Computed values

Ag₂SiTe₄Zn (I4̄) by r²SCAN+rVV10 → LTC in the direction of easiest heat flow at room temperature from the phonon Boltzmann equation at the r2SCAN level 1.04 W/m-K
cadmium tin diphosphide chalcopyrite by r2SCAN → LTC in the direction of easiest heat flow at room temperature from the phonon Boltzmann equation at the r2SCAN level 17.60 W/m-K
MgRb₂SnTe₄ (I4̄2m) by r²SCAN+rVV10 → LTC in the direction of easiest heat flow at room temperature from the phonon Boltzmann equation at the r2SCAN level 1.78 W/m-K
CaCd₂Sb₂ (P3̄m1), temperature: 300 by r2SCAN → LTC in the direction of easiest heat flow at room temperature from the phonon Boltzmann equation at the r2SCAN level 2.14 W/m-K, directionally averaged lattice thermal conductivity κ_l at room temperature for a monoisotopic composition (Peierls–Boltzmann equation, r2SCAN) 1.95 W/m-K, proportion of the scattering of heat-conducting phonons due to four-phonon processes at room temperature with the r²SCAN meta-GGA 14.48 %, phonon MFP at 50% of cumulative κ_L at room temperature from the Boltzmann transport equation with r2SCAN 35.7 nm, lattice thermal conductivity κ_a at room temperature from r2SCAN BTE calculations 2.14 W/m-K, κ_L along b at room temperature (r2SCAN, phonon BTE) 2.14 W/m-K [measured: thermal conductivity 1.06 W/(m K) (295 K, less the electrons' part, measured total less a negligible Wiedemann-Franz part)]
GaAl2P3 (Cc) by r²SCAN+rVV10 → LTC in the direction of easiest heat flow at room temperature from the phonon Boltzmann equation at the r2SCAN level 40.12 W/m-K, Δκ_L/κ_L from natural to isotopically pure composition (r2SCAN+vdW, 300 K) 2.13 %
FHfN (P2₁/c) by r2SCAN → LTC in the direction of easiest heat flow at room temperature from the phonon Boltzmann equation at the r2SCAN level 8.20 W/m-K
InS₃Sc (Cmc2₁) by r²SCAN+rVV10 → LTC in the direction of easiest heat flow at room temperature from the phonon Boltzmann equation at the r2SCAN level 8.38 W/m-K
GaPrTe₂ (Cmcm), temperature: 300 by r²SCAN+rVV10 (remark: without scattering by electrons; metallic, and in good metals electrons carry most of the heat; the lattice part leaves out scattering by electrons, so may be too high) → LTC in the direction of easiest heat flow at room temperature from the phonon Boltzmann equation at the r2SCAN level 6.13 W/m-K, directionally averaged lattice thermal conductivity κ_l at room temperature for a monoisotopic composition (Peierls–Boltzmann equation, r2SCAN) 4.33 W/m-K, lattice thermal conductivity κ_a at room temperature from r2SCAN BTE calculations 4.43 W/m-K, κ_L along b at room temperature (r2SCAN, phonon BTE) 2.24 W/m-K, κ_ph ∥ c (300 K, BTE, r2SCAN) 6.13 W/m-K
chalcopyrite-type zinc silicon diphosphide by r2SCAN → LTC in the direction of easiest heat flow at room temperature from the phonon Boltzmann equation at the r2SCAN level 27.84 W/m-K, κ_L(isotopically pure)/κ_L(natural) − 1 (r2SCAN, 300 K) 3.5 %
IInO₆Sr (P3̄1c) by r2SCAN → LTC in the direction of easiest heat flow at room temperature from the phonon Boltzmann equation at the r2SCAN level 6.06 W/m-K, κ_L(isotopically pure)/κ_L(natural) − 1 (r2SCAN, 300 K) 0.15 %
AsMgPSi (Cc), temperature: 300 by r²SCAN+rVV10 → LTC in the direction of easiest heat flow at room temperature from the phonon Boltzmann equation at the r2SCAN level 20.22 W/m-K, directionally averaged lattice thermal conductivity κ_l at room temperature for a monoisotopic composition (Peierls–Boltzmann equation, r2SCAN) 18.33 W/m-K, 4-phonon to total scattering rate ratio for heat-carrying modes (phonon BTE, r2SCAN, 300 K) 7.0 %, phonon MFP at 50% of cumulative κ_L at room temperature from the Boltzmann transport equation with r2SCAN 221.1 nm, lattice thermal conductivity κ_a at room temperature from r2SCAN BTE calculations 18.51 W/m-K, κ_L along b at room temperature (r2SCAN, phonon BTE) 16.66 W/m-K
K2CuP (Cmcm) by r2SCAN → LTC in the direction of easiest heat flow at room temperature from the phonon Boltzmann equation at the r2SCAN level 2.00 W/m-K